Q: What does PBEsol+D3(BJ) give for a neutral vacant In site (site 2 of 2) in In2GaAl2P5 (Cm, No. 8) (periodic cell with 30 atoms) (remark: doubtful)?
A: The computed max. energy gap near EF is 0.809 eV.

Task: estimate the PBE result for a 2D sheet of CdI2.
Answer: computed max. energy gap near EF 2.473 eV and computed occupied-unoccupied gap 2.473 eV

Task: estimate the r2SCAN result for the neutral Ta self-interstitial in Ta3NbN4O4 (Cm, No. 8) (periodic cell with 36 atoms).
Answer: computed max. energy gap near EF 0.991 eV and computed occupied-unoccupied gap 0.255 eV

Q: What does mBJ give for HfZrO4 (Pc, No. 7)?
A: The computed max. energy gap near EF is 5.006 eV and the computed occupied-unoccupied gap is 5.006 eV.

Q: What does PBE+D3(BJ) give for a neutral C-on-Si antisite defect (site 2 of 2) in 4H-SiC (periodic cell with 32 atoms)?
A: The computed max. energy gap near EF is 1.492 eV and the computed occupied-unoccupied gap is 1.492 eV.
Experiment gives undoped SiC (4H, P63mc) a band gap of 3.2 eV (indirect).

Q: What does r2SCAN give for Ga substituting for Si (site 3 of 4) in SnSi4C5 (P3m1) (8.33% Ga)?
A: The computed max. energy gap near EF is 1.710 eV and the computed occupied-unoccupied gap is 0.000 eV.

Q: What does HSE03 give for Pb2SSe (R-3m)?
A: The computed max. energy gap near EF is 0.589 eV and the computed occupied-unoccupied gap is 0.589 eV.
When PbS0.5Se0.5 (alloy, Fm-3m) is measured, the band gap is 0.33 eV (300 K).

Task: estimate the HSE06 result for a Si dopant on a Ti site in HfZr2TiO8 (Pm, No. 6) (on 1 of 4 sublattice sites).
Answer: computed max. energy gap near EF 3.826 eV and computed occupied-unoccupied gap 3.826 eV

Q: What does PBEsol give for Ge substituting for Ga (site 1 of 3) in Ga3AlO6 (R3) (1 in 12)?
A: The computed max. energy gap near EF is 2.895 eV and the computed occupied-unoccupied gap is 0.000 eV.
As measured, Al0.5Ga1.5O3 (alloy, monoclinic beta, C2/m) has a band gap of 5.15 eV (film, XPS energy loss onset).

Q: What does HSE06@PBE give for In2Al2P3As (Pmm2)?
A: The computed max. energy gap near EF is 2.037 eV and the computed occupied-unoccupied gap is 2.037 eV.

Task: estimate the PBEsol result for a Ti dopant on a Hf site (site 1 of 2) in Hf3ZrO8 (I-42m, No. 121) (on 1 of 6 sublattice sites).
Answer: computed max. energy gap near EF 3.353 eV and computed occupied-unoccupied gap 3.353 eV

Q: What does r2SCAN+rVV10 give for WMoSe2Te2 (P-6m2, No. 187)?
A: The computed max. energy gap near EF is 0.834 eV and the computed occupied-unoccupied gap is 0.834 eV.

Task: estimate the r2SCAN result for a neutral vacant Hf site in HfTiO4 (P-421m, No. 113) (periodic cell with 24 atoms).
Answer: computed max. energy gap near EF 2.001 eV and computed occupied-unoccupied gap 0.000 eV
In the lab, HfTiO4 (orthorhombic, Pbcn) shows an optical gap of 3.42 eV (nanostructure, nanocrystalline sputtered film, allowed indirect transition, optical transmission).

Q: What does HSEsol give for a neutral O vacancy in La2O2Se (P-3m1) (30-atom cell)?
A: The computed max. energy gap near EF is 2.305 eV and the computed occupied-unoccupied gap is 0.792 eV.

Q: What does PBEsol give for YAlN2 (P3m1, No. 156)?
A: The computed max. energy gap near EF is 0.300 eV and the computed occupied-unoccupied gap is 0.300 eV.

Q: What does HSEsol give for a neutral Cl vacancy in Cs2Tl2Cl3F3 (R3m) (30-atom cell)?
A: The computed max. energy gap near EF is 1.589 eV, the computed occupied-unoccupied gap is 0.903 eV, the net spin magnetisation per cell is 1 Bohr magnetons and the maximum spin magnetic moment on a single atom is 0.176 Bohr magnetons.

Q: What does PBE+rVV10L give for MoSeS (P-3m1, No. 164)?
A: The computed max. energy gap near EF is 0.683 eV and the computed occupied-unoccupied gap is 0.683 eV.
When MoSeS (Janus 1H monolayer, P3m1) is measured, the optical gap is 1.75 eV (monolayer, 77 K, photoluminescence).

Task: estimate the PBE0@PBE result for InGaZnO4 (R3m).
Answer: computed max. energy gap near EF 3.838 eV and computed occupied-unoccupied gap 3.838 eV
Measurements on InGaZnO4 (R-3m) find a band gap of 3.5 eV (single crystal).

Task: estimate the r2SCAN+rVV10 result for Sn2SSe3 (Pm, No. 6).
Answer: computed max. energy gap near EF 0.803 eV and computed occupied-unoccupied gap 0.803 eV

Task: estimate the rSCAN result for γ-Si3N4 (Fd-3m, No. 227).
Answer: computed max. energy gap near EF 3.992 eV and computed occupied-unoccupied gap 3.992 eV
When it is measured, the band gap is 4.8 eV (c (cubic)).

Q: What does r2SCAN give for a neutral C vacancy (site 2 of 3) in SnSi5C6 (P31m) (36-atom cell)?
A: The computed max. energy gap near EF is 1.570 eV and the computed occupied-unoccupied gap is 0.000 eV.

Q: What does MS2 give for a neutral H interstitial defect in W2S3Se (P3m1, No. 156) (periodic cell with 24 atoms)?
A: The computed max. energy gap near EF is 0.529 eV and the computed occupied-unoccupied gap is 0.000 eV.

Q: What does PBE give for Sc2O2S (P63/mmc, No. 194)?
A: The computed max. energy gap near EF is 1.995 eV and the computed occupied-unoccupied gap is 1.995 eV.

Task: estimate the optB86b-vdW result for a W dopant on a Mo site in 2H-MoS2 (+0.75% (0001) epitaxial strain, dopant fraction 1/8).
Answer: computed max. energy gap near EF 0.749 eV and computed occupied-unoccupied gap 0.749 eV